According to DFT-PBEsol, TiCr5 (C2/m) has an incompressibility of 242 GPa.
According to MS0, TaRuC (No. 189) (on the lattice of ZrRuC) has an average DOS within approximately ±0.2 eV of the Fermi level of 0.575 states/eV per atom.
At the SevenNet-0 (machine-learned potential) level, AlNbO4 (No. 30) (+2.4% uniaxial strain along [100], other dimensions held) shows a min. optical phonon freq. at Γ (imag. as negative) of 103.8 cm⁻¹.
At the r2SCAN+D3(BJ) level, InAl3Se4 (No. 186) (remark: without LO-TO splitting) shows a maximum zone-center phonon frequency (no LO-TO splitting) of 457 cm⁻¹.
At the PBEsol+SOC level, YTi5Al4 (P4/mmm) (on the lattice of YSc5Al4) shows an average DOS within approximately ±0.2 eV of the Fermi level of 1.500 states/eV per atom, a highest spin moment of any atom of 0.801 μB and a largest magnitude of the atomic orbital moment μL of 0.022 μB.
At the hybrid DFT (HSE06) level, Cs2CoF6 (Fm-3m) (remark: doubtful: the run may have ended in a false, metastable or unconverged electronic or spin state) shows a theoretical Eg of 3.23 eV.
At the DFT-PBEsol level, D022 TaNi3 (No. 139) (+1.2% biaxial strain in the (100) plane) shows a theoretical Eg of 0.00 eV.
At the hybrid DFT (HSE06) level, Mg3BN3 (No. 194) (+1.5% uniaxial strain along [1-100]) shows a theoretical smallest direct gap of 2.403 eV.
At the DFT-PBEsol level, LiCa2NSe (P4/mmm) shows a reciprocal of the direction-averaged inverse hole effective mass of 0.374 m_0, a Voigt–Reuss–Hill shear modulus of 49.90 GPa, a VRH Young's modulus of 118.9 GPa, an elastic stiffness coefficient c11 of 150.6 GPa and an elastic stiffness coefficient c12 of 31.65 GPa.
At the DFT (r2SCAN) level, Ba2PdH4 (I4/mmm) shows an enthalpy of formation of -0.62 eV/atom.
According to DFT (r2SCAN), MgZn4Te4Se (I-4) has a ρ_calc of 5.141 g/cm^3, an avg. NN distance rNN of 2.580 Å, an a-axis lattice constant of 9.630 Å, a unit cell dimension c of 6.096 Å, a Se–neighbour distance averaged over the 4 closest atoms of 2.489 Å and a Te–neighbour distance averaged over the 4 closest atoms of 2.680 Å.
According to DFT-PBEsol, PbSc2RuO6 (No. 146) has a magnetization M of 0.20 μ_B/atom.
According to DFT-PBEsol, Pb4GeSn3 (No. 35) (+3.6% uniaxial strain along [001]) has a cell volume per atom of 36.7 Å³ per atom.
According to DFT-PBEsol, WCu2Ni (No. 47) (remark: without LO-TO splitting) has a maximum zone-center phonon frequency (no LO-TO splitting) of 257 cm⁻¹.
At the r2SCAN+rVV10 level, PtP2O2 (No. 166) (at 3 GPa) shows a min. optical phonon freq. at Γ (imag. as negative) of 34.62 cm⁻¹.
According to WC, MgMo2Se4 (No. 227) (remark: not the ground state) has an average DOS within approximately ±0.4 eV of the Fermi level of 0.410 states/eV per atom, a spin polarization around the Fermi energy of 22.53 % and a highest spin moment of any atom of 1.983 μB.
According to SOGGA, ScSbSe (No. 129) has an average DOS within approximately ±0.2 eV of the Fermi level of 0.377 states/eV per atom, a Voigt–Reuss–Hill shear modulus of 41.29 GPa, a VRH Young's modulus of 102.0 GPa, an elastic stiffness coefficient c11 of 132.3 GPa, an elastic stiffness coefficient c12 of 59.94 GPa and an elastic stiffness coefficient c13 of 21.48 GPa.
At the hybrid DFT (HSE06) level, zincblende AlP (-1.5% biaxial strain in the (111) plane) shows a theoretical smallest direct gap of 4.228 eV. In experiments on unstrained AlP (zincblende, F-43m), the smallest direct gap is 3.62 eV (298 K).
According to DFT (r2SCAN), BiGaO3 (No. 8) (at 6 GPa) has an a-axis lattice constant of 5.185 Å, a length of lattice vector b of 5.174 Å, a unit cell dimension c of 4.569 Å, a ρ_calc of 8.855 g/cm^3, an avg. NN distance rNN of 1.942 Å and a shortest O–neighbor distance in the first coordination shell of 1.815 Å.
According to PET-OMat-S+D3(BJ) (machine-learned potential), Rh2O3(II)-type Ga2O3 (+2% biaxial strain in the (100) plane) has a cell volume per atom of 9.9 Å³ per atom. Measurements on unstrained Ga2O3 (C2/m) find a volume of 10.44 Å³/atom (273 K, diffraction).
According to TM, HfTaWMo (No. 6) has a theoretical Eg of 0.00 eV.
According to MACE-MPA-0 (machine-learned potential), Au2CuAl3 (P-3m1) has an enthalpy of formation of -0.24 eV/atom.
According to PET-OMAD-S (machine-learned potential), γ-TiCu (No. 129) (-1.2% biaxial strain in the (100) plane) has an elastic strain energy of 1.576 meV per atom and a mean in-plane stress σ∥ (positive = tensile) of -1.618 GPa.
According to PET-MAD-S 1.6 (machine-learned potential), LiSnGaF6 (No. 149) has a min. optical phonon freq. at Γ (imag. as negative) of 87.74 cm⁻¹.